rigid-ion Morse (force field) predicts that the (110) α-Li2O surface (t_film = 11.3 Å) has an E_surf of 0.9 J m⁻². SevenNet-l3i5 (machine-learned potential) gives KHg4As3 in P4/mmm (remark: doubtful: it relaxed to a cell whose proportions differ from the given one's by over 8%) a highest phonon frequency at q = 0 for the cell used in the calculation of 172.7 1/cm. HSE03 gives a V_Ru× center (next to 6 Ru and 8 Ti) in Ti5Ru8Al3 in #10 (cell size N_atoms = 32) an average DOS within approximately ±0.4 eV of the Fermi level of 0.371 states/eV per atom. PBEsol+D3 gives LiCuAlGaSe4 in #82 a bulk elastic modulus of 59 GPa. DFT (r2SCAN) predicts that a Br_S center in AgCuS in #63 (substitution level 1/8) has an energy of substitution of 1.5 eV. optB88-vdW gives the (001) surface of FeCo3Ge in Cmcm (7.9 Å film) a net magnetic moment μ of 1.3 μB per atom. DFT-PBEsol predicts that the (10-10) Zr2VFe3 surface in #194 (t_film = 13.0 Å) (remark: doubtful) has an average DOS within approximately ±0.2 eV of the Fermi level of 1.170 states/eV per atom, a spin polarization around the Fermi energy of -12.30 % and a maximum atom-resolved spin moment of 1.909 μB. DFT-PBEsol gives the (001) surface of Fe in Fm-3m (6.8 Å film) a workfunction of 4.9 eV. As measured, Fe (Im-3m) has a work function of 4.67 eV ((001) face). r²SCAN+rVV10 gives Ag substituting for Ti in Ti2Mo3Si3 in C2/c (1 in 8) an average DOS within approximately ±0.4 eV of the Fermi level of 0.582 states/eV per atom. HSEsol gives a Ge_Al center in Nb4AlC2P in #187 (substitution level 1/4) an average DOS within approximately ±0.4 eV of the Fermi level of 0.305 states/eV per atom. vdW-DF2 gives a Hg_Ga center (11-fold site) in Co2Ga3 in #164 (dopant: Hg, 5.56%) an average DOS within approximately ±0.4 eV of the Fermi level of 0.806 states/eV per atom. rMS-RPBEl predicts that Mg6LaCu2 in #123 (remark: doubtful: the k-mesh, or the interpolation on it, may be too coarse) has an average DOS within approximately ±0.4 eV of the Fermi level of 0.556 states/eV per atom.